Simulation summary

YIn3As2Br6 in Fmmm; WC; energy of formation -0.76 eV/atom
Bi3As5 in R3m; r2SCAN+D3(BJ); density of states within about 0.4 eV of the Fermi level 0.150 states/eV per atom; energy of mixing from Bi and As in the R-3m structure -7.767 meV/atom
NbW2S4Se2 in Cm, point defect Br_S (site 3 of 4), 1 in 12; r2SCAN+D3(BJ); lattice constant a 12.64 Å; lattice constant b 3.277 Å; lattice constant c 9.857 Å; mean distance from the doped site to its 3 nearest neighbours 2.585 Å; change in volume per atom 1.572 %
ordered Hf0.5Zr0.5N(11-20) surface in P-6m2, 9.4 Å film; vdW-DF-cx; work function 3.28 eV
tungsten diselenide, 2D slab; DFT (PBE); lattice constant a 3.322 Å; height between the outermost atoms 3.361 Å
3C-silver(110) surface, 13.2 Å film; DFT (PBE); mean distance to the nearest neighbour 2.883 Å; distance between the film's outermost nuclei 11.55 Å; shortest distance between two atoms 2.857 Å
TiSnSe4O12 in P-1; MACE-MPA-0 (machine-learned potential); bulk modulus 37 GPa
WMoC in P3m1; PET-OMAD-S (machine-learned potential); elastic constant C44 107.4 GPa
ordered InTe0.5Se0.5 in P6_3mc, 2D slab, 3 layers; HSE06 hybrid DFT (remark: doubtful); ionization energy 5.27 eV
delafossite copper scandium oxide in R-3m, point defect H_i (q = 0), 28-atom cell; DFT (PBE); largest shift of a host atom 0.149 Å
ordered AlSe0.5S0.5 in P6_3mc, 2D slab, 3 layers; r2SCAN+D4; electron affinity 4.15 eV
Zr2Co2BiSb in R3m; DFT (PBE); lattice constant a 4.352 Å; lattice constant c 21.38 Å
SiO2 in Pna21, (100) surface, 10.2 Å film; DFT-LDA; calculated smallest direct gap 2.288 eV; vs measured: bulk SiO2 (P42/mnm): optical gap = 8.75 eV (single crystal, 290 K, optical absorption threshold)
CdPbSeTe(11-20) surface in P3m1, 4.6 Å film; LAK (remark: doubtful: it includes the strain energy of another functional's geometry); surface energy 0.16 J/m2
ordered Cs0.5Rb0.5(010) surface in P2_1/m, 21.0 Å film; DFT (PBE) (remark: doubtful: the k-mesh, or the interpolation on it, may be too coarse); density of states within about 0.2 eV of the Fermi level 1.001 states/eV per atom
Sc3InAl2N6 in P4mm, point defect N_i (q = 0), 48-atom cell; DFT-LDA (remark: doubtful); net spin moment of the cell 0.004 μB; largest spin moment on one atom 0.000 μB
Cs3CuAu2Zr3N6 in C222; DFT (PBEsol); volume 20.6 Å³/atom
zirconium germanate(100) surface in I-4m2, 7.6 Å film; MACE-MPA-0+D3(BJ) (machine-learned potential); surface energy 0.93 J/m2
InAlPSb in P3m1, (11-20) surface, 8.5 Å film; PBE+D3; electron affinity 3.77 eV
tricobalt tetroxide in I4_1/amd, point defect In_Co (6-fold site), 1 in 12; DFT (PBEsol); lattice constant a 5.727 Å; lattice constant c 8.074 Å; mean distance from the doped site to its 6 nearest neighbours 2.122 Å; change in volume per atom 4.138 %
Au3AgIn(11-20) surface in P3m1, 4.6 Å film; DFT (PBEsol) (remark: doubtful: it includes the strain energy of another functional's geometry); surface energy 0.88 J/m2
rhodium monoboride(10-10) surface in P6_3/mmc, 11.6 Å film; DFT (PBE) (remark: doubtful: it includes the strain energy of another functional's geometry); surface energy 2.35 J/m2
CuBiSCl2 in Cmcm, Se substituting for S, 1 in 6; MACE-MPA-0+D3(BJ) (machine-learned potential); substitution energy 0.30 eV
copper chromium disulfide in R3m, point defect V_Cu (q = 0), 28-atom cell; r2SCAN meta-GGA (remark: doubtful: the moment doesn't fit the electron count, so bands are partly filled on this k-mesh); net spin moment of the cell 20.15 μB; largest spin moment on one atom 2.811 μB
Sc2Ge2S5 in P-3m1, sheet, 2 layers; r2SCAN+rVV10; ionization energy 6.11 eV
ordered In0.5Ga0.5Se in P6_3mc; PBE+D3(BJ); lattice constant a 3.892 Å; lattice constant c 16.41 Å; density 5.283 g/cm³; mean distance to the nearest neighbour 2.571 Å; mean spacing of the layers 8.206 Å
Ru2Cu3Al5(100) surface in C2/m, 12.1 Å film; r2SCAN meta-GGA; work function 4.56 eV
ordered Ta0.5Nb0.5C(11-20) surface in P-6m2, 7.5 Å film; DFT (PBE); calculated band gap 0.00 eV
ordered Ga1.5Al0.5NAs in P3m1; DFT (PBE); lattice constant a 3.625 Å; lattice constant c 12.13 Å
hafnium silicon telluride in P4/nmm, point defect V_Hf (q = 0), 24-atom cell, from the pure elements; r2SCAN+rVV10 (remark: doubtful: it includes the strain energy of another functional's geometry); defect formation energy 4.59 eV
ordered W0.5Mo0.5(100) surface in Cmmm, 4.8 Å film; DFT (PBE); work function 4.10 eV
SnGe2Se3(010) surface in Cm, 4.0 Å film; DFT (PBEsol); calculated band gap 1.03 eV